crystal & symmetry & case & functional & remark & result & observed \\
\hline
TiRu4NiAl2 & R-3m & - & r2SCAN meta-GGA & - & density of states within about 0.4 eV of the Fermi level 0.625 states/eV per atom & - \\
NaPbIrH6 & F-43m & (110) surface, 10.4 Å film & HISS & - & calculated band gap 3.25 eV & - \\
BeAg2SiTe3Se & P1 & - & DFT (PBEsol) & - & bulk modulus 56 GPa & - \\
Pd4AuIn(010) surface & C2/m & 5.9 Å thick film & MVS & - & calculated band gap 0.00 eV & - \\
Ni3CuAl3 & R3m & - & EAM (force field) & doubtful: it relaxed to a cell whose proportions differ from the given one's by over 8% & lowest optical phonon at the zone centre (negative if imaginary) 41.69 cm⁻¹ & - \\
Gd2Ge2O7(110) surface & C2/m & 16.6 Å thick film & r2SCAN+SOC & - & largest spin moment on one atom 6.732 μB; largest orbital moment on one atom, in size 0.005 μB & - \\
Ga2BN3(100) surface & Imm2 & 7.4 Å thick film & HLE17 & - & ionization energy 6.51 eV & - \\
YPo & Fm-3m & - & r2SCAN meta-GGA & - & volume 31.8 Å³ per atom & volume 30.53 Å³/atom (diffraction) \\
Mo2CrRuN4(11-20) surface & P3m1 & 7.0 Å thick film & DFT (PBEsol) & - & density of states within about 0.2 eV of the Fermi level 0.651 states/eV per atom & - \\
Ga8Te3Se5 & Cm & freestanding sheet, thickness 1 layer & HISS & - & calculated band gap 2.69 eV & - \\
LaPd6Cu6 & C2/m & neutral vacant Pd site (VPd) (site 3 of 3), 26-atom host supercell & DFT (PBEsol) & - & density of states within about 0.4 eV of the Fermi level 0.359 states/eV per atom & - \\
Zr4AgZn & P4/mmm & - & MACE-MPA-0 (machine-learned potential) & - & shear modulus (Hill average) 33.50 GPa; Young's modulus (Hill average) 90.47 GPa; elastic constant C11 145.0 GPa; elastic constant C12 63.60 GPa; elastic constant C13 94.81 GPa; elastic constant C33 109.6 GPa & - \\
CaPd4Ga2Al & R-3m & neutral vacant Ga site (VGa), 32-atom host supercell & r2SCAN meta-GGA & doubtful & density of states within about 0.4 eV of the Fermi level 0.393 states/eV per atom & - \\
Hf2TiSe4Te2 & - & freestanding sheet & optB88-vdW & doubtful & density of states within about 0.4 eV of the Fermi level 0.294 states/eV per atom & - \\
CrIr2Rh & Ama2 & Ru substituting for Rh, 1 in 8 & SevenNet-l3i5 (machine-learned potential) & - & substitution energy 0.12 eV & - \\
Y2Cr2C3(010) surface & C2/m & 8.4 Å thick film & r2SCAN meta-GGA & - & mean distance to the nearest neighbour 2.048 Å; distance between the film's outermost nuclei 6.746 Å; shortest distance between two atoms 1.859 Å & - \\